PdAuAgIn (I-4m2) (-2.4% biaxial strain in the (100) plane) was studied in r2SCAN meta-GGA, where its volume equals 17.2 Å³/atom.

Within DFT (PBEsol), rhombohedral PbB2HfSe6 (R-3) is found to have a theoretical smallest direct gap of 1.082 eV.

Within vdW-DF-cx, trigonal Fe2Co3Sn (P-3m1) (remark: doubtful: it includes the strain energy of another functional's geometry) is found to have a formation energy of 0.04 eV/atom.

tetragonal Zr2RuIn (P4/mmm) was studied in DFT (PBEsol), where its lowest optical phonon at the zone centre (negative if imaginary) equals 80.73 cm⁻¹.

Within GFN1-xTB (tight binding), Sn6PbSi3 (R3m) (remark: without LO-TO splitting) is found to have a highest zone-center phonon of 343 cm-1.

Within rev-vdW-DF2, ZrNiCuAl (F-43m) is found to have a bulk modulus of 146 GPa.

Within DFT (PBEsol), NaLuO2 (P63/mmc) (at 4 GPa) is found to have a volume of 12.6 Å³/atom.

tetragonal HfGaAs (P4/nmm) was studied in DFT (PBEsol), where its bulk modulus equals 114 GPa.

Measurements on TaSe2 (P63/mmc) find a volume of 21.75 Å³/atom (diffraction). Within optB88-vdW, 3R-tantalum diselenide (R3m) is found to have a volume of 22.6 Å³/atom.

Within MS0, rhombohedral HgMn4S2Te3 (R3m) (remark: not the ground state) is found to have a magnetic moment of 2.00 μB/atom.

Within WC, cubic Li6PO5I (F-43m) is found to have a formation energy of -2.26 eV/atom.

Within DFT (PBEsol), hexagonal NiGaO3 (P6_3/mmc) is found to have a density of states within about 0.2 eV of the Fermi level of 0.254 states/eV per atom, a spin polarisation near the Fermi level of 99.14 % and a largest spin moment on one atom of 0.767 μB.

rhombohedral MgAl2Se4 (R-3m) was studied in rev-vdW-DF2, where its lowest optical phonon at the zone centre (negative if imaginary) equals 39.68 cm⁻¹, its mean lattice thermal conductivity at 300 K equals 9.137 W/(m K), its lattice thermal conductivity across the c axis at 300 K equals 13.06 W/(m K), its lattice thermal conductivity along the c axis at 300 K equals 1.286 W/(m K) and its mean lattice thermal conductivity at 300 K with a single isotope of each element equals 9.674 W/(m K).

As measured, unstrained CdAl2Se4 (I-4) has a band gap of 3.08 eV (13 K, optical energy gap). defect chalcopyrite cadmium aluminum selenide (in the MgAl2Se4 lattice) was studied in SOGGA, where its theoretical band gap equals 2.06 eV.

Within DFT (PBEsol), rhombohedral Nb3N2 (R-3c) (remark: without LO-TO splitting) is found to have a highest zone-center phonon of 605 cm-1.

Within DFT-LDA, orthorhombic Au5Cu (Pmmm) is found to have a density of states within about 0.2 eV of the Fermi level of 0.287 states/eV per atom.

trigonal Sr2CN2F2 (P-3m1) (-0.5% uniaxial strain parallel to [1-100]) was studied in r2SCAN meta-GGA, where its lowest optical phonon at the zone centre (negative if imaginary) equals 69.73 cm⁻¹.

Within r²SCAN+D3(BJ), tetragonal Ti2GeAsTe2 (P-4m2) is found to have a lowest optical phonon at the zone centre (negative if imaginary) of 69.19 cm⁻¹.

Within PBEsol+D3(BJ), tetragonal SrMg6InGa (P4mm) is found to have a density of states within about 0.4 eV of the Fermi level of 0.387 states/eV per atom.

trigonal ordered In0.25Al0.75Sb0.25As0.75 (P3m1) ((10-10) biaxial strain, ε = +3%) was studied in N12, where its energy relative to the unstrained cell equals 17.42 meV/atom and its mean in-plane stress, positive in tension equals 3.590 GPa.

Within PET-OMat-S (machine-learned potential), tetragonal Ca3W2P6 (I4/mmm) (remark: without LO-TO splitting) is found to have a highest zone-center phonon of 468 cm-1.

As4Se7 (P-1) was studied in r²SCAN+rVV10 (remark: doubtful: it includes the strain energy of another functional's geometry), where its formation energy equals 0.05 eV/atom.

RbVBr3 (P63/mmc) was studied in HSE06 hybrid DFT (remark: not the ground state), where its magnetic moment equals 0.60 μB/atom.

trigonal KLaSrF6 (P3) was studied in RS-DDH, where its theoretical band gap equals 11.83 eV.

tetragonal LaRu2SiAs (I4mm) (at 6 GPa) was studied in HSE06 hybrid DFT, where its density of states within about 0.2 eV of the Fermi level equals 0.316 states/eV per atom.

Within PET-OMat-S (machine-learned potential), trigonal ordered RuSi0.5Ge1.5 (P3m1) is found to have a volume of 17.2 Å³/atom.

trigonal V6CN2 (P312) (in the Ta6CN2 lattice) was studied in DFT (PBEsol), where its resistivity at 300 K equals 100.1 μΩ cm.

Within MACE-MPA-0 (machine-learned potential), triclinic BaAl2SiSe6 (P1) is found to have a volume of 27.6 Å³/atom.

monoclinic Ga4Se3S2 (C2/m) was studied in r²SCAN+D3(BJ), where its volume equals 19.9 Å³/atom.

trigonal EuInAlGe2 (P3m1) was studied in HSE06 hybrid DFT, where its magnetic moment equals 1.40 μB/atom.

monoclinic AgBSeS (Cc) was studied in DFT (PBEsol), where its longitudinal speed of sound in a polycrystal equals 3.220 km/s, its transverse speed of sound in a polycrystal equals 1.808 km/s and its elastic Debye temperature equals 219.0 K.

rhombohedral ordered Mg0.2Cd0.4Zn0.4O (R3m) was studied in SevenNet-l3i5 (machine-learned potential), where its lowest optical phonon at the zone centre (negative if imaginary) equals 37.56 cm⁻¹.